(NH4)2Mg3(HPO4)4·8H2O (P-1): calculated and measured properties

Density: calculated: r2SCAN+rVV10 2.09 g/cm³ | expt.: 2.03 g/cm³ (hannayite, measured specific gravity)
Volume: calculated: r2SCAN+rVV10 8.28 Å³/atom | expt.: 8.54 Å³/atom (diffraction)